Q: What does PET-OMAD-S (machine-learned potential) give for tetragonal BeTlAlSe4 in I-4?
A: The lowest zone-center optical phonon frequency (negative if imaginary) is 61.54 cm-1.

Task: estimate the HSE06 result for PdRh2 in I4/mmm.
Answer: K0 241 GPa

Task: estimate the HSE06 result for tetragonal Sr2RuRhGe2 in P-4m2.
Answer: DOS within ~0.2 eV of EF 0.459 states/eV per atom

Task: estimate the WC result for BaSr2S3 in Immm (remark: doubtful: it includes the strain energy of another functional's geometry).
Answer: ΔHf -2.00 eV per atom

Q: What does PET-OMAD-S+D3(BJ) (machine-learned potential) give for trigonal BeZnTe2 in P3m1?
A: The elastic stiffness coefficient c44 is 27.34 GPa, the VRH Poisson's ratio is 0.271, the polycrystalline P-wave velocity is 4.181 km s⁻¹, the transverse elastic wave velocity in the polycrystal is 2.343 km s⁻¹ and the θD from elastic constants is 268.8 K.

Q: What does r2SCAN+D3(BJ) give for triclinic CuC2N2O2 in P-1 (remark: not the ground state)?
A: The lowest zone-center optical phonon frequency (negative if imaginary) is 101.0 cm-1.

When AgZr3 (P4/mmm) is measured, the volume is 20.78 Å³/atom (diffraction).
Q: What does EAM (force field) give for hexagonal AgZr3 in P-6m2?
A: The volume is 21.9 Å^3/atom.

Task: estimate the HSE06+D3(BJ) result for trigonal AlB2N2P in P3m1.
Answer: ΔHf -0.57 eV per atom